Simulation summary

Task: estimate the vdW-DF-C09 result for C<sub>24</sub>H<sub>12</sub>Cl<sub>6</sub> (No. 2) (remark: doubtful: it includes the strain energy of another functional's geometry).
Answer: enthalpy of formation 0.2 eV atom⁻¹

Task: estimate the DFT-PBEsol result for Ca2SnTe3 (P-3m1).
Answer: enthalpy of formation -1.2 eV atom⁻¹

Q: What does MACE-MPA-0 (machine-learned potential) give for Co2Al (P63/mmc)?
A: The enthalpy of formation is -0.2 eV atom⁻¹.

Task: estimate the DFT-PBEsol result for Cu<sub>5</sub>Ag<sub>6</sub>Co (No. 71).
Answer: enthalpy of formation 0.2 eV atom⁻¹

Q: What does mBEEF give for C<sub>10</sub>H<sub>8</sub>ClNO<sub>2</sub>S (No. 2) (remark: doubtful: it includes the strain energy of another functional's geometry)?
A: The enthalpy of formation is -0.1 eV atom⁻¹.

Q: What does DFT-r2SCAN give for TiZr<sub>2</sub>S<sub>3</sub>Se<sub>3</sub> (No. 146) (remark: doubtful: it includes the strain energy of another functional's geometry)?
A: The enthalpy of formation is -1.6 eV atom⁻¹.

Q: What does DFT-r2SCAN give for Pt<sub>3</sub>Sr<sub>2</sub>Sb<sub>4</sub> (No. 115)?
A: The enthalpy of formation is -0.8 eV atom⁻¹.

Q: What does MACE-MPA-0 (machine-learned potential) give for Zn<sub>3</sub>AsCl<sub>2</sub>Br (No. 6)?
A: The enthalpy of formation is -0.8 eV atom⁻¹.

Task: estimate the MACE-MPA-0 (machine-learned potential) result for NbSi<sub>4</sub>C<sub>5</sub> (No. 160).
Answer: enthalpy of formation -0.1 eV atom⁻¹

Q: What does PET-OMAD-S (machine-learned potential) give for CdPb<sub>3</sub>Te<sub>4</sub> (No. 166)?
A: The enthalpy of formation is -0.3 eV atom⁻¹.

Task: estimate the mBEEF result for PtTa (No. 221).
Answer: enthalpy of formation -0.3 eV atom⁻¹

Q: What does PET-OMat-S (machine-learned potential) give for PtCo<sub>2</sub>Ti<sub>3</sub>Si<sub>3</sub> (No. 8)?
A: The enthalpy of formation is -0.5 eV atom⁻¹.

Task: estimate the r2SCAN+rVV10 result for Mg<sub>3</sub>Y<sub>2</sub>Si<sub>2</sub> (No. 12).
Answer: enthalpy of formation -0.5 eV atom⁻¹

Q: What does MS2 give for AgKC<sub>2</sub>N<sub>2</sub> (No. 166) (remark: doubtful: it includes the strain energy of another functional's geometry)?
A: The enthalpy of formation is 0.1 eV atom⁻¹.
In experiments on AgKC2N2 (P-31c), the formation enthalpy is -16.3 kJ/mol (298.15 K).

Task: estimate the WC result for RhAg2Cu3 (P3m1) (remark: doubtful: it includes the strain energy of another functional's geometry).
Answer: enthalpy of formation 0.1 eV atom⁻¹

Q: What does r2SCAN+D4 give for Cs2US4 (I4/mmm)?
A: The enthalpy of formation is -1.6 eV atom⁻¹.

Q: What does rev-vdW-DF2 give for W<sub>3</sub>TaS<sub>3</sub>Se<sub>5</sub> (No. 156)?
A: The enthalpy of formation is -0.7 eV atom⁻¹.

Task: estimate the OFR2 result for Fe<sub>3</sub>ZnS<sub>4</sub> (No. 215) (remark: not the ground state; doubtful).
Answer: enthalpy of formation -0.2 eV atom⁻¹

Task: estimate the DFT-r2SCAN result for NbPd5Si (P4/mmm).
Answer: enthalpy of formation -0.5 eV atom⁻¹

Q: What does RPA@PBEsol give for Co2NiSn (P4/mmm) (remark: doubtful: it includes the strain energy of another functional's geometry)?
A: The enthalpy of formation is 0.0 eV atom⁻¹.

Task: estimate the DFT-r2SCAN result for TiZnGeO<sub>5</sub> (No. 15).
Answer: enthalpy of formation -2.3 eV atom⁻¹

Task: estimate the OFR2 result for NiSe<sub>2</sub> (No. 164) (remark: doubtful: it includes the strain energy of another functional's geometry).
Answer: enthalpy of formation -0.3 eV atom⁻¹
Measurements on NiSe2 (Pa-3) find a formation enthalpy of -108.9 kJ/mol, or -0.3762 eV/atom (298 K, quoted from Gmelin's Handbook of Inorganic Chemistry).

Task: estimate the MACE-MPA-0 (machine-learned potential) result for Ta<sub>2</sub>Lu<sub>3</sub>Y<sub>3</sub>O<sub>14</sub> (No. 5).
Answer: enthalpy of formation -3.6 eV atom⁻¹

Task: estimate the SevenNet-l3i5 (machine-learned potential) result for W<sub>3</sub>Si<sub>5</sub>C<sub>8</sub> (No. 156).
Answer: enthalpy of formation 0.1 eV atom⁻¹